orthorhombic MnTbO3
functional: r²SCANh
remark: 4f levels left out
theoretical E_g: 2.2 eV
measured: smallest direct gap = 1.7 eV (single crystal, 295 K, ellipsometry)

β-SrCN2 in R-3m
functional: HSEsol
theoretical E_g: 4.3 eV

GaP
functional: r²SCAN+rVV10
theoretical E_g: 1.8 eV
measured: band gap = 2.26 eV (cubic, 300 K)

antifluorite Li2Te in Fm-3m
functional: HSE06
theoretical E_g: 3.2 eV

trigonal In2Zn3S6 in P3m1, on the r2SCAN+rVV10 structure
functional: B3LYP
theoretical E_g: 1.0 eV
measured: band gap = 2.74 eV (powder, diffuse reflectance)

orthorhombic FeLa4Sb2Se10 in Pbcm, on the r2SCAN+rVV10 structure
functional: PBE0
theoretical E_g: 2.4 eV

LiBa4Ta3O12 in P63mc
functional: HSE06
theoretical E_g: 4.7 eV

orthorhombic HfSrO3 in Pnma
functional: AM05
theoretical E_g: 4.2 eV
measured: HfSrO3 (Pnma): band gap = 6.1 eV (film, spectroscopic ellipsometry)

trigonal Bi2Cs3Br9 in P-3m1, on the r2SCAN+rVV10 structure
functional: HISS
theoretical E_g: 3.4 eV
measured: optical gap = 2.46 eV (layered vacancy-ordered perovskite, powder, UV-vis reflectance)

ZnO, on the r2SCAN structure
functional: r²SCAN0
theoretical E_g: 3.5 eV
measured: band gap = 3.3 eV (hexagonal)

rock-salt TmAs in Fm-3m, on the r2SCAN structure
functional: PBEsol-1/2
remark: 4f levels left out
theoretical E_g: 0.4 eV

orthorhombic VNa3B6O13 in P2_12_12_1, on the r2SCAN structure
functional: HSE06
remark: it relaxed far from the starting structure
theoretical E_g: 5.2 eV